First-principles data

formula; symmetry; case; functional; remark; top optical phonon [cm⁻¹]; experimental value
sphalerite (ZnS); -; biaxially strained by +0.8% in the (001) plane; PBEsol; without LO-TO splitting; 278; unstrained ZnS (F-43m): highest zone-centre phonon 277 cm⁻¹ (Raman scattering at room temperature)
ordered Sn₀.₄Si₀.₆; #8; -; PBEsol; without LO-TO splitting; 468; -
Nb1 O6 Pb2 Sn1; #99; -; MACE-MPA-0 (machine-learned potential); "doubtful: it relaxed to a cell whose proportions differ from the given one's by over 8%; without LO-TO splitting"; 840; -
ordered GaSe₀.₅S₀.₅; #187; -; PBE+D3(BJ); without LO-TO splitting; 341; GaSe0.5S0.5 (alloy, layered hexagonal, P63/mmc): highest zone-centre phonon 340 cm⁻¹ (Raman spectroscopy)
Ga2PAs; P3m1; at 3 GPa; GFN1-xTB (tight binding); without LO-TO splitting; 326; -
trigonal Te; #152; biaxially strained by +1.5% in the (0001) plane; PBE+D3(BJ); without LO-TO splitting; 127; unstrained Te (P3221): highest zone-centre phonon 142 cm⁻¹ (Raman)
rocksalt InN; #225; ε_[001] = -0.75%, uniaxial; GFN1-xTB (tight binding); without LO-TO splitting; 273; InN (F-43m): highest zone-centre phonon 457 cm⁻¹ (film, Raman scattering)
Mo3 Nb1 Ta3 W1; #35; -; PET-OMAD-S (machine-learned potential); without LO-TO splitting; 223; -
Al1 O6 Sc1 Y2; #187; pressurized to 3 GPa; PBEsol; without LO-TO splitting; 842; -
F6 Rb2 Si1; #225; -; PBEsol; without LO-TO splitting; 714; highest zone-centre phonon 732 cm⁻¹ (powder, infrared absorption in Nujol mull)
Li2 Mg1 Sb1; #123; -; PET-OMAD-S (machine-learned potential); without LO-TO splitting; 314; -
N3 Nb1 Ta2; #174; -; PET-OMat-S (machine-learned potential); without LO-TO splitting; 650; -
Al1 Ga1 O3; #161; -; PBE; without LO-TO splitting; 684; -
C2 Si1 Ti1; #156; -; PBEsol; without LO-TO splitting; 821; -
LiNO3; R-3c; +0.5% uniaxial strain along [11-20]; PBEsol; without LO-TO splitting; 1410; unstrained LiNO3 (R-3c): highest zone-centre phonon 1385 cm⁻¹ (single crystal, polarized Raman spectroscopy)
2H-CuGaO2; P63/mmc; -; MACE-MPA-0+D3(BJ) (machine-learned potential); without LO-TO splitting; 686; CuGaO2 (rhombohedral delafossite, R-3m): highest zone-centre phonon 729 cm⁻¹ (Raman spectroscopy)
wurtzite InAs; P63mc; -3% biaxial strain in the (0001) plane; PBEsol; without LO-TO splitting; 223; InAs (P63mc): highest zone-centre phonon 217.2 cm⁻¹ (nanostructure, 78 K, Raman scattering)
Cl6 Ge1 Zn1; -; nanosheet; PBEsol; without LO-TO splitting; 350; -
Al3NP2; P3m1; -; LDA; without LO-TO splitting; 678; -
hexagonal close-packed Ru; -; biaxially strained by -1.2% in the (112̄0) plane; WC; without LO-TO splitting; 287; -
C4 Ge2 Si5 Zr1; #25; -; PET-OMat-S (machine-learned potential); without LO-TO splitting; 713; -
Hf1 Zn3; #139; -; MACE-MPA-0 (machine-learned potential); without LO-TO splitting; 178; -
WMoO6; P4mm; -1% biaxial strain in the (001) plane; PBE; without LO-TO splitting; 1016; -
Cd1 Cu1 S1 Se1; #25; -; MACE-MPA-0 (machine-learned potential); without LO-TO splitting; 258; -